Calculated properties

| compound | symmetry | case | functional | remark | result | measured |
|---|---|---|---|---|---|---|
| Ni2Ti4Si3Ge | Amm2 | - | HSE06 hybrid DFT | - | enthalpy of formation -0.74 eV/atom | - |
| intermetallic Ag8In | I4/mmm | - | PET-OMAD-S (machine-learned potential) | - | enthalpy of formation -0.02 eV/atom | - |
| Cs2TeCl2Br4 | I4/mmm | - | DFT (PBEsol) | - | lowest zone-center optical phonon frequency (negative if imaginary) 21.80 cm-1 | - |
| AuAg | R-3m | - | BEEF-vdW | - | cell volume per atom 18.5 Å³/atom | - |
| scandium aluminum gallium oxide Sc6AlGaO2 | Fmmm | under uniaxial strain of -0.5% in the [010] direction | r2SCAN meta-GGA | - | cell parameter a 6.576 Å; b-axis lattice constant 8.427 Å; unit-cell edge length c 12.22 Å; mass per unit volume 3.909 g/cm³; avg. NN distance r_NN 2.353 Å; minimum first-shell distance around Ga 3.038 Å | - |
| CrIn12 | Im-3 | - | DFT (PBEsol) | not the ground state; without LO-TO splitting | highest optical phonon frequency at Γ 125 cm-1 | - |
| tin platinum selenide SnPt2Se6 | C2/m | under uniaxial strain of +0.5% in the [010] direction | rev-vdW-DF2 | - | strain energy per atom 0.197 meV per atom; uniaxial stress σ (positive in tension) 0.559 GPa | - |
| Y2CAt2 | P-3m1 | at the lattice parameters of In2CAt2 | HSE06+D3(BJ) | - | computed band gap 0.42 eV | - |
| La18Ir3CoNi2 | P-1 | - | r2SCAN meta-GGA | - | cell parameter a 7.780 Å; b-axis lattice constant 10.41 Å; unit-cell edge length c 11.98 Å; mass per unit volume 6.511 g/cm³; avg. NN distance r_NN 2.823 Å; minimum first-shell distance around Ni 2.833 Å | - |
| C5RuSe5 | C2/c | - | rVV10 | - | hole effective mass (harmonic mean over directions) 1.030 m₀ | - |
| intermetallic Li2PdAl | F-43m | - | DFT (PBEsol) | - | cell volume per atom 13.8 Å³/atom | volume 13.72 Å³/atom (diffraction) |
| Hg2Mg3Se3Te2 | Cm | - | MACE-MPA-0 (machine-learned potential) | - | bulk modulus B_0 37 GPa | - |
| BaBi2O4 | Fd-3m | - | r2SCAN meta-GGA | - | enthalpy of formation -1.68 eV/atom | - |
| CuLaSb2O7Cl | P4/mmm | under an applied pressure of 3 GPa | HSE06 hybrid DFT | - | computed band gap 0.00 eV | - |
| lead tin oxide PbSnO3 | I4/mcm | (001) in-plane biaxial strain of +1.5% | HSE06 hybrid DFT | - | cell parameter a 5.792 Å; unit-cell edge length c 8.158 Å; mass per unit volume 9.074 g/cm³; avg. NN distance r_NN 2.177 Å; minimum first-shell distance around Pb 2.647 Å; distance from lead to the furthest atom in its first coordination sphere 2.896 Å | unstrained PbSnO3 (phase not stated): density 8.1 g/cm³ |
| Ca2SeF2 | P-3m1 | - | TASK | - | electron effective mass 0.82 m₀ | - |